{"formula": "ordered CdS0.5Se0.25Te0.25", "sg": "P3m1", "xc": "PET-MAD-S 1.6 (machine-learned potential)", "shear modulus (Hill average) [GPa]": 15.79, "Young's modulus (Hill average) [GPa]": 42.86, "elastic constant C11 [GPa]": 72.84, "elastic constant C12 [GPa]": 40.50, "elastic constant C13 [GPa]": 36.63, "elastic constant C33 [GPa]": 78.68}
{"formula": "La2SbO2", "sg": "I4/mmm", "xc": "optB88-vdW", "density of states within about 0.2 eV of the Fermi level [states/eV per atom]": 0.179}
{"formula": "In3NaAs2Se2", "sg": "P-4m2", "xc": "PBEsol+D3(BJ)", "remark": "doubtful: it includes the strain energy of another functional's geometry", "energy of formation [eV/atom]": -0.41}
{"formula": "PtCs2IClBr2", "sg": "Pm", "xc": "PET-OMat-S (machine-learned potential)", "energy of formation [eV/atom]": -1.32}
{"formula": "AlCo2Ta2", "sg": "P4/mbm", "case": "(001) biaxial strain, ε = +3%", "xc": "DFT (LDA)", "mean in-plane stress, positive in tension [GPa]": 7.770}
{"formula": "GaCoRhHf", "sg": "F-43m", "case": "+2.4% shear deformation between [110] and [001]", "xc": "DFT-r2SCAN", "net moment [μB/atom]": 0.25}
{"formula": "HfZrPt2Pd4", "sg": "P4/mmm", "xc": "DFT-r2SCAN", "volume [Å³/atom]": 16.0}
{"formula": "LiCo2Si", "sg": "Fm-3m", "xc": "DFT-r2SCAN", "density of states within about 0.2 eV of the Fermi level [states/eV per atom]": 0.388, "mean Fermi velocity [10⁵ m/s]": 5.390, "shear modulus (Hill average) [GPa]": 135.8, "Young's modulus (Hill average) [GPa]": 329.7, "elastic constant C11 [GPa]": 354.8, "elastic constant C12 [GPa]": 111.0}
{"formula": "Sn4AgCo15", "sg": "P4/mmm", "xc": "HISS", "net moment [μB/atom]": 1.44}
{"formula": "BiZn2SbO6", "sg": "R-3", "xc": "PET-OMat-S (machine-learned potential)", "volume [Å³/atom]": 13.6}
{"formula": "ZrNbCu2Sn4", "sg": "Cm", "case": "at 4 GPa", "xc": "DFT-PBEsol", "volume [Å³/atom]": 18.3}
{"formula": "tetragonal InTe", "xc": "rev-vdW-DF2", "calculated band gap [eV]": 0.00, "experiment": "band gap 0.4 eV (tetragonal TlSe-type, 77 K, scanning tunnelling spectroscopy)"}
{"formula": "CrGeAl2", "sg": "I4/mmm", "case": "pressure: 20 GPa", "xc": "DFT-r2SCAN", "density of states within about 0.4 eV of the Fermi level [states/eV per atom]": 0.415, "largest spin moment on one atom [μB]": 2.141}
{"formula": "ordered PbS0.25Se0.25Te0.5", "sg": "Cmmm", "xc": "DFT-PBEsol", "volume [Å³/atom]": 30.4}
{"formula": "Cs2PdZnBr6", "sg": "I4/mmm", "xc": "DFT-HSE06", "onset of strong absorption (10 per μm) [eV]": 2.995, "reflectance at 589 nm [%]": 11.87, "refractive index at 589 nm": 2.051, "extinction coefficient at 589 nm": 0.000, "refractive index at 193 nm": 1.970, "extinction coefficient at 193 nm": 0.184}
{"formula": "IrFe3", "sg": "P63/mmc", "case": "(0001) biaxial strain, ε = +1.5%", "xc": "DFT-r2SCAN", "strain normal to the (0001) plane [%]": -0.820}
{"formula": "ordered Ge1.5Si1.5C", "sg": "Pm", "case": "(001) biaxial strain, ε = +1.5%", "xc": "r²SCAN+rVV10", "calculated band gap [eV]": 0.00}
{"formula": "YUO4", "sg": "I41/amd", "xc": "LDA+U", "largest spin moment on one atom [μB]": 1.039}
{"formula": "ordered Ga0.5Al0.5Te0.125Se0.875", "sg": "P3m1", "xc": "DFT (LDA)", "remark": "doubtful: it includes the strain energy of another functional's geometry", "energy of formation [eV/atom]": -0.57}
{"formula": "AuAgK2Te2", "sg": "P-6m2", "xc": "DFT-PBEsol", "density of states within about 0.2 eV of the Fermi level [states/eV per atom]": 0.029, "shear modulus (Hill average) [GPa]": 15.57, "Young's modulus (Hill average) [GPa]": 39.75, "elastic constant C11 [GPa]": 86.02, "elastic constant C12 [GPa]": 46.43, "elastic constant C13 [GPa]": 10.56}
{"formula": "InLiGeS4", "sg": "I-4", "xc": "GAM", "energy of formation [eV/atom]": -0.62}
{"formula": "Hg2PbTe3", "sg": "P-3m1", "case": "pressure: 3 GPa", "xc": "DFT-HSE06", "density of states within about 0.2 eV of the Fermi level [states/eV per atom]": 0.203}
{"formula": "Hg2Cd2S2TeSe", "sg": "Cm", "case": "Cm order", "xc": "DFT-PBEsol", "energy of formation [eV/atom]": -0.33}
{"formula": "TiZr2S2Se4", "sg": "P3m1", "xc": "r²SCAN+D3(BJ)", "energy of formation [eV/atom]": -1.57}